formula; space group; system; method; remark; result; experimental value
MgCd3S2Se2; Amm2; -; HSE06 hybrid DFT; -; "calculated maximum gap around the Fermi energy 2.123 eV; calculated gap between the highest occupied and lowest unoccupied levels 2.123 eV"; -
BaMg2Sb2; I4/mmm, tetragonal; Al_Mg, 1 in 18; HSE06 hybrid DFT; -; "calculated maximum gap around the Fermi energy 0.729 eV; calculated gap between the highest occupied and lowest unoccupied levels 0.000 eV"; -
hexagonal perovskite BaNiO3; -; Be_Ni, 1 in 6; CAM-B3LYP; doubtful; calculated maximum gap around the Fermi energy 5.028 eV; -
W3MoS7Se; Pm, monoclinic; -; HSE06 hybrid DFT; -; "calculated maximum gap around the Fermi energy 1.338 eV; calculated gap between the highest occupied and lowest unoccupied levels 1.338 eV"; -
Mg2CdZnTe4; Cm, monoclinic; neutral Mg_Cd, 32-atom cell; PBEsol+D3; -; "calculated maximum gap around the Fermi energy 1.361 eV; calculated gap between the highest occupied and lowest unoccupied levels 1.361 eV"; -
MnO; R-3m, rhombohedral; under -3.6% of biaxial strain in the (0001) plane; r2SCAN meta-GGA; -; "calculated maximum gap around the Fermi energy 2.018 eV; calculated gap between the highest occupied and lowest unoccupied levels 2.018 eV"; unstrained MnO (Fm-3m): band gap = 3.6 eV
Mg2Si; Fm-3m, cubic; neutral V_Si, 48-atom cell; DFT (PBEsol); doubtful: the moment doesn't fit the electron count, so bands are partly filled on this k-mesh; "calculated maximum gap around the Fermi energy 0.246 eV; calculated gap between the highest occupied and lowest unoccupied levels 0.000 eV"; undoped Mg2Si (antifluorite, Fm-3m): band gap = 0.77 eV (0 K)
CdZnSi2As4; I-4; -; HSE06 hybrid DFT; -; "calculated maximum gap around the Fermi energy 1.702 eV; calculated gap between the highest occupied and lowest unoccupied levels 1.702 eV"; -
TeSO4; Cc, monoclinic; -; TASK; -; "calculated maximum gap around the Fermi energy 4.094 eV; calculated gap between the highest occupied and lowest unoccupied levels 4.094 eV"; -
Zn2SiO4-V; -; -; rev-vdW-DF2+SOC; -; "calculated maximum gap around the Fermi energy 2.298 eV; calculated gap between the highest occupied and lowest unoccupied levels 2.298 eV"; Zn2SiO4 (willemite, R-3): band gap = 5.4 eV
Na2Ga2GeSe6; Fdd2; In substituting for Ge, 1 in 4; r2SCAN meta-GGA; doubtful: the moment doesn't fit the electron count, so bands are partly filled on this k-mesh; "calculated maximum gap around the Fermi energy 2.173 eV; calculated gap between the highest occupied and lowest unoccupied levels 0.000 eV"; -
Cs2RbK2CuSb2; R-3m, rhombohedral; -; HSE06 hybrid DFT; -; "calculated maximum gap around the Fermi energy 1.658 eV; calculated gap between the highest occupied and lowest unoccupied levels 1.658 eV"; -